Compound & Symmetry & Functional & Remark & Volume [Å3/atom] & measured \\
\hline
vulcanite CuTe & Pmmn & revPBE & it relaxed far from the starting structure & 35.0 & volume = 22.45 Å³/atom (diffraction) \\
Cu2ZnGeSe4 & I-4 & DFT (LDA) & - & 20.7 & Cu2ZnGeSe4 (I-42m): volume = 21.73 Å³/atom (diffraction) \\
NaH & Fm-3m & PBE+D3 & - & 13.1 & volume = 14.53 Å³/atom (diffraction) \\
B4 O7 Pb1 & Pmn2$_1$, #31 & DFT (PBEsol) & - & 8.5 & volume = 8.58 Å³/atom (293 K, diffraction) \\
Ir3Ge7-type Mo$_3$Sb$_7$ & - & r2SCAN+D4 & - & 22.0 & - \\
FeSi-type PtAl & - & PET-MAD (a learned potential that was trained on r2SCAN), at its own relaxed structure and not DFT's & - & 14.5 & - \\
β-Ti3Au & Pm-3n & rev-vdW-DF2 & - & 16.3 & volume = 16.54 Å³/atom (diffraction) \\
Mn1 Pd1 & Pm$\bar{3}$m, #221 & B3LYP & - & 15.9 & volume = 15.63 Å³/atom (diffraction) \\
C14 LaOs$_2$ & - & r2SCAN0 & - & 18.9 & LaOs2 (Fd-3m): volume = 19.29 Å³/atom (diffraction) \\
ferruccite (NaBF4) & Cmcm & r2SCANh & - & 11.6 & volume = 12.11 Å³/atom (diffraction) \\
Ag8 Ge1 S6 & Pna2$_1$, #33 & vdW-DF-cx & it relaxed far from the starting structure & 19.3 & volume = 19.99 Å³/atom (diffraction) \\
B15 Na1 & Imma, #74 & optB88-vdW & - & 7.9 & volume = 7.92 Å³/atom (diffraction) \\
Al4 W1 & Cm, #8 & AM05 & - & 15.8 & - \\
Ca2 Cu1 O3 & Immm, #71 & vdW-DF3-opt2 & - & 12.4 & volume = 12.56 Å³/atom (diffraction) \\
Ir2 La1 & Fd$\bar{3}$m, #227 & revPBE & - & 19.6 & volume = 18.92 Å³/atom (diffraction) \\
Ba5 In4 S7 Te4 & Imm2, #44 & HSE06+D3 & - & 30.2 & volume = 31.43 Å³/atom (293 K, diffraction) \\
Cs1 Se3 Y1 Zn1 & Cmcm, #63 & r2SCAN+D3 & - & 29.7 & volume = 29.82 Å³/atom (153 K, diffraction) \\
Cr3B4 & Immm & RPBE & - & 8.1 & volume = 8.20 Å³/atom (diffraction) \\
CaFeSi2O6 & C2/c & AM05 & - & 11.1 & volume = 11.25 Å³/atom (diffraction) \\
MgAl$_2$O$_4$ spinel & Fd$\bar{3}$m, #227 & DFT (PBE) & - & 9.7 & volume = 9.45 Å³/atom (diffraction) \\
B20 RuGe & P213 & r2SCAN+D3 & - & 14.1 & - \\
BaMn2As2 & I4/mmm & HSEsol & - & 23.2 & - \\
Ce1 In5 Rh1 & P4/mmm, #123 & PBEsol, at 300 K with vibrations, on the crystal relaxed again in that & - & 23.0 & - \\
A15 Mo$_3$Al & - & B3LYP & - & 15.3 & - \\